{"formula": "BiSbSeTe2", "sg": "R3m", "case": "sheet, 2 layers", "xc": "r²SCAN+rVV10", "remark": "doubtful", "E_vac − E_VBM [eV]": 5.61}
{"formula": "(11-20) Y2O2Se surface", "sg": "P-3m1", "case": "5.8 Å thin film", "xc": "PBE", "E_vac − E_VBM [eV]": 4.20}
{"formula": "(10-10) Cs5RbCl6 surface", "sg": "P-3m1", "case": "12.6 Å thin film", "xc": "HSE06@PBE", "E_vac − E_VBM [eV]": 6.38}
{"formula": "(11-20) MgZn2Te3 surface", "sg": "P3m1", "case": "8.7 Å thin film", "xc": "HSE06@PBE", "E_vac − E_VBM [eV]": 5.89}
{"formula": "(311) cubic SrF2 surface", "sg": "Fm-3m", "case": "10.6 Å thin film", "xc": "WC", "E_vac − E_VBM [eV]": 6.50, "measured": "SrF2 (Fm-3m): ionisation energy = 10.96 eV (printed as work function, Fermi energy plus half the gap)"}
{"formula": "(010) ordered Mg0.4Hg0.4Zn0.2Te surface", "sg": "Cm", "case": "9.0 Å thin film", "xc": "r²SCAN", "E_vac − E_VBM [eV]": 5.57}
{"formula": "BaSnS2", "case": "(010) film, film thickness ~12 Å", "xc": "HSE06@PBE", "E_vac − E_VBM [eV]": 4.11}
{"formula": "BiSb3Te6", "sg": "Pm", "case": "sheet, 2L", "xc": "r²SCAN+rVV10", "E_vac − E_VBM [eV]": 4.82}
{"formula": "Sb2Te3", "sg": "Pnma", "case": "sheet, number of layers: 1", "xc": "HSE06@PBE", "E_vac − E_VBM [eV]": 5.00}
{"formula": "Hf2ZrS2Se4", "case": "sheet", "xc": "PW91", "E_vac − E_VBM [eV]": 5.72}
{"formula": "tetragonal SrHfO3", "sg": "I4/mcm", "case": "(100) surface, 5.7 Å film", "xc": "PBE", "E_vac − E_VBM [eV]": 4.87}
{"formula": "(100) t-ZrO2 surface", "case": "7.2 Å thin film", "xc": "PBE0@PBE", "E_vac − E_VBM [eV]": 7.61}
{"formula": "(001) rocksalt AgCl surface", "case": "5.4 Å thin film", "xc": "PBE0@PBE", "E_vac − E_VBM [eV]": 7.21, "measured": "AgCl (Fm-3m): ionisation energy = 6 eV (photoemission threshold)"}
{"formula": "BSbO4", "sg": "I-4", "case": "(100) surface, 7.2 Å film", "xc": "HSE06@PBE", "E_vac − E_VBM [eV]": 7.86}
{"formula": "(010) TiO2 surface", "sg": "Pnma", "case": "7.5 Å thin film", "xc": "HSE03", "E_vac − E_VBM [eV]": 8.61, "measured": "TiO2 (phase not stated): ionisation energy = 7.3 eV"}
{"formula": "(010) ordered Ga0.5Al0.5As surface", "sg": "Cm", "case": "4.0 Å thin film", "xc": "PBEsol", "E_vac − E_VBM [eV]": 5.46}
{"formula": "(11-20) ordered Cd0.5Zn0.5S surface", "sg": "R3m", "case": "7.9 Å thin film", "xc": "PBE", "E_vac − E_VBM [eV]": 6.02}
{"formula": "3R-ZrCl2", "case": "sheet, 5L", "xc": "LDA", "remark": "doubtful", "E_vac − E_VBM [eV]": 4.09}
{"formula": "(111) vacancy-ordered double perovskite Cs2SnI6 surface", "case": "7.0 Å thin film", "xc": "revPBE+D3(BJ)", "E_vac − E_VBM [eV]": 5.45, "measured": "Cs2SnI6 (Fm-3m): ionisation energy = 5.94 eV (powder, 300 K, UPS)"}
{"formula": "ordered InSe0.5S0.5", "sg": "Pm", "case": "sheet, 2L", "xc": "PBEsol+D3(BJ)", "E_vac − E_VBM [eV]": 5.86}
{"formula": "(11-20) ZnSnCTe surface", "sg": "R3m", "case": "7.6 Å thin film", "xc": "WC", "E_vac − E_VBM [eV]": 4.90}
{"formula": "(100) Li3Ga2AlO6 surface", "sg": "C2/m", "case": "4.3 Å thin film", "xc": "HSE06@PBE", "E_vac − E_VBM [eV]": 6.19}
{"formula": "(11-20) InGa2As2Sb surface", "sg": "P3m1", "case": "6.3 Å thin film", "xc": "PBEsol", "E_vac − E_VBM [eV]": 4.84}
{"formula": "(11-20) ordered SnSe0.5Te0.5 surface", "sg": "R-3m", "case": "4.3 Å thin film", "xc": "PBEsol", "E_vac − E_VBM [eV]": 4.77}